Nd6N3S4Br (Pnma): theory against experiment

Volume
- calculated, r²SCAN: 22.61 Å³/atom
- experiment: 22.10 Å³/atom (diffraction)